First-principles data

Compound  Space group  System  Method  Remark  Calculated band gap [eV]  measured
SnAu2H8  P-1  -0.8% strain applied along the [100] axis  LDA  -  0.00  -
BaCaCdSb2  Cmc21  +2% strain applied along the [100] axis  PBEsol  doubtful: the gap is so narrow that the bands may be crossed or inverted  0.02  -
C8H6S2  P21/c  -  HSE06+D3(BJ)  -  3.44  -
PdNiSi  P4/nmm  -  WC  -  0.00  -
RbLiPtF6  P312  -  HSE06  -  5.02  -
Sn6Ge5Pb  P3m1  -  HSE06  -  0.00  -
RuO4  C2/c  at p = 2 GPa  GW (G₀W₀@r2SCAN)  -  5.07  -
LaLi3Al2  P6/mmm  -0.5% strain applied along the [11-20] axis  r2SCAN  -  0.00  -
Cd3Mg3S4Se2  C2/m  -  PBEsol+D3  -  0.92  -
TiMnSb  P4/nmm  -  PBEsol+DMFT  -  0.00  -
LiH2I  P21/m  under biaxial strain of -0.75% in the (001) plane  HSE06+D3(BJ)  -  5.77  -
AgNi2IO6  R3  +2% biaxial strain in the (0001) plane, other dimensions held  HSE06  not the ground state  2.10  -
Pb2SbTe2Se  Pm  -  HSE06  -  0.00  -
RbLiPbF6  P312  at the lattice parameters of RbLiGeF6  GW (G₀W₀@PBEsol)  -  7.20  -
Mg2SnCdSe4  C2/m  -  LDA  doubtful: the gap is so narrow that the bands may be crossed or inverted  0.11  -
Ca3LaRh4Sn8  Cm  at 3 GPa  r2SCAN  -  0.00  -
Sr4Sn3O10  I4/mmm  -  HSE06  -  3.63  -
W3Au  Pm-3n  -0.8% strain applied along the [111] axis  r2SCAN+SOC  -  0.00  -
MoAs2  C2/m  -  optB88-vdW  -  0.00  band gap 0 eV (a metal, no gap)
BaIrSn  P4/nmm  at the lattice parameters of BaIrGe  HSE06  -  0.00  -
Y2ScGaN4  Pmm2  at the lattice parameters of Y2ScInN4  LDA  -  0.53  -
NbS2H  R3m  -  HSE06+D3(BJ)  -  2.21  -
Co6LiZnGa4  I4/mmm  (100) in-plane biaxial strain of +1%, no out-of-plane cell relaxation  HSE06  -  0.00  -
CsRb2RhO4  I-4m2  -3% [001] uniaxial strain, lateral dimensions fixed  HSE06  -  1.30  -
ordered GeSe0.5Te0.5  Pmn21  -  GLLB-SC  -  0.77  -
ordered SnSe0.5Te0.5  -  atomically thin sheet, at the lattice parameters of Ge2SeTe  HSE06  -  0.00  -
LaMnSbO6  P312  under biaxial strain of +2% in the (0001) plane  PBEsol+DMFT  -  2.70  -
AgAlS2  P3m1  -  HSE06  -  2.86  AgAlS2 (I-42d): band gap 3.13 eV (single crystal, room-temperature gap)
Ti2FeN  P63/mmc  -  PBEsol+DMFT  -  0.00  -
C12H36Cl12O6S6Tc3  P-1  -  r2SCAN+rVV10+SOC  -  1.90  -
Ge3SeTe2  Immm  -  GW (G₀W₀@r2SCAN)  -  0.18  -
Ni8As2P  C2/m  under biaxial strain of +0.8% in the (001) plane  PBEsol  -  0.00  -